First-principles data

orthorhombic ordered CdS$_{0.25}$Te$_{0.75}$ (No. 31), zinc-for-cadmium substitution (Zn$_\text{Cd}$) (site 3 of 3), 1 in 16 by HSE06 hybrid DFT → lattice parameter a 8.985 Å, unit-cell edge length b 7.784 Å, c 7.363 Å, mean dopant–neighbour distance over the 4 closest atoms 2.621 Å, relative variation of the volume per atom -1.292 %
hexagonal Fe$_2$CoNi (No. 187), neutral iron-on-cobalt antisite defect (Fe$_\text{Co}$), 36-atom cell by DFT (PBEsol) (remark: doubtful) → density of states within about 0.4 eV of the Fermi energy 1.493 states/eV per atom, spin polarization ratio near the Fermi energy 7.92 %, cell spin magnetic moment 47.95 μ_B, maximum atom-resolved spin moment 2.138 μ_B
orthorhombic Ba$_2$In$_2$O$_5$ by HSE06 hybrid DFT → lattice parameter a 16.61 Å, unit-cell edge length b 6.145 Å, c 5.979 Å [experiment: a = 16.754, b = 6.105, c = 5.973 Å (diffraction, on the paper's own axes)]
Sr2FeNiO6 (Fm-3m) by PBEsol+DMFT → maximum dynamically screened moment of a d shell in the paramagnetic state 3.227 μ_B, largest instantaneous d-shell magnetic moment 3.449 μ_B
K5H4F (Immm) by r2SCAN meta-GGA → cell volume per atom 21.6 A^3/atom
rhombohedral Pt$_6$Al$_5$In$_3$Si (No. 146) by r2SCAN meta-GGA → density of states within about 0.4 eV of the Fermi energy 0.179 states/eV per atom, polycrystalline shear modulus in the Voigt-Reuss-Hill approximation 65.12 GPa, Hill Young's modulus E$_H$ 171.5 GPa, energy of mixing ΔE$_{mix}$ (reference states: Pt$_6$In$_8$Si and Pt$_6$Al$_8$Si, both in space group R-3) 59.87 meV/atom, Poisson's ratio (Voigt–Reuss–Hill average) 0.317, polycrystalline P-wave velocity 4.738 km s⁻¹
CaBe2Ge2-type ThCo$_2$P$_2$, bismuth-for-phosphorus substitution (Bi$_\text{P}$) (4-fold site), 1 in 12 by DFT (PBEsol) → substitution energy E$_{sub}$ 4.17 eV
trigonal KBiS$_2$ (No. 164), (10-10)-oriented surface, 14.0 Å film by HSE06 hybrid DFT → ionization energy 5.53 eV